C40 CrSi2 in P6222; vdW-DF-cx (remark: without LO-TO splitting); highest optical phonon frequency at Γ: 483 1/cm [experiment: highest zone-centre phonon = 456 cm⁻¹ (single crystal, 295 K, circularly polarised Raman)]
ZrZnLa2O6 in R-3; DFT (LDA); hole effective mass (harmonic mean over directions): 0.948 m_e
Al4NiCo2Mn in Pmmm, ordered Pmmm structure; DFT-PBE; magnetic moment per atom: 0.10 μB/atom
Ag4FCl3 in P4/mmm; SevenNet-0 (machine-learned potential); lowest zone-center optical phonon frequency (negative if imaginary): -25.70 1/cm
Ga2In2N3As in P3m1, at p = 4 GPa; optB88-vdW (remark: doubtful: the k-mesh, or the interpolation on it, may be too coarse); near-Fermi-level density of states (DOS, window half-width ≈ 0.2 eV): 0.204 states/eV per atom
TiSiC2 in P3m1, -1.2% isotropic strain within the (0001) plane; DFT-HSE06; calculated band gap: 1.64 eV
cubic SnBaO3 in Pm-3m; GW (G₀W₀@PBE); calculated band gap: 1.31 eV [experiment: band gap = 3.1 eV (perovskite)]
GaInO3 in R32; DFT-PBEsol; volume per atom: 11.2 Å^3/atom [experiment: GaInO3 (P63/mmc): volume = 11.42 Å³/atom (diffraction)]
Pd2AuIn in Fm-3m, at 10 GPa; DFT (LDA); lattice parameter along the a axis: 6.240 angstrom; density ρ: 14.34 g/cm3; mean NN distance: 2.702 angstrom; d_min(In–first shell): 2.702 angstrom; longest In bond length in the first coordination shell: 2.702 angstrom; volumetric strain: -4.696 %
Al2AsSb in Pmn2_1, with the lattice vectors of Ga2AsSb; DFT-PBEsol; isotropic shear modulus μ (Hill approximation): 33.45 GPa; polycrystalline Young's modulus (Hill): 85.87 GPa; Poisson's ratio (Voigt–Reuss–Hill average): 0.283; isotropic aggregate VP: 5.212 km/s; transverse wave speed cT in a polycrystalline solid: 2.865 km/s
Mo3WS8 in Imm2, [100], [001] shear strain component = +1.8%; PBE+D3(BJ) (remark: doubtful); conduction-band effective mass: 0.58 m_e
Sn2K2AsSb in P3m1, under uniaxial strain of +1% in the [1-100] direction; DFT-PBE; volume per atom: 35.5 Å^3/atom
FeCa3N3 in P6_3/m, (0001) in-plane biaxial strain of +1%, no out-of-plane cell relaxation; DFT-r2SCAN; magnetic moment per atom: 0.00 μB/atom
w-BN in P6_3mc; DFT (LDA) (remark: doubtful: it includes the strain energy of another functional's geometry); E_form: -1.81 eV per atom [experiment: formation enthalpy = -263.2 kJ/mol (powder, 298.15 K, fluorine bomb calorimetry)]
TlCl in Fm-3m; HSE06@PBE; calculated lowest direct bandgap: 3.296 eV [experiment: TlCl (CsCl structure, Pm-3m): smallest direct gap = 3.41 eV (4.2 K, X6+ to X6-)]
orthorhombic perovskite MnCaO3; mBJ (remark: not the ground state); magnetic moment per atom: 0.60 μB/atom
CdI2-type MgI2, -1.2% isotropic strain within the (0001) plane; vdW-DF2; calculated lowest direct bandgap: 3.463 eV
Fe7Si4 in P-6m2; DFT-PBE; volume per atom: 11.9 Å^3/atom
Ru8CuAl7 in I4/mmm, +1.5% biaxial strain in the (001) plane; PET-OMat-S (machine-learned potential); E(ε) − E(0): 4.943 meV/atom; half-trace of the in-plane stress tensor (compression negative): 3.875 GPa
rock-salt YAs, under uniaxial strain of -0.75% in the [001] direction; DFT-PBEsol; volume per atom: 23.6 Å^3/atom [experiment: unstrained YAs (Fm-3m): volume = 24.21 Å³/atom (diffraction)]
InB3N4 in Imm2; DFT (LDA) (remark: doubtful: the gap is so narrow that the bands may be crossed or inverted); calculated band gap: 0.03 eV
NbVO4 in Cmmm; DFT (LDA) (remark: doubtful: it includes the strain energy of another functional's geometry); E_form: -2.93 eV per atom
Al6WTi in P4/mmm, -1.6% isotropic strain within the (001) plane; PW91; volume per atom: 15.1 Å^3/atom
InCu2ScO4 in C2/m, -1.5% isotropic strain within the (010) plane; DFT (LDA) (remark: doubtful); hole effective mass (harmonic mean over directions): 1.771 m_e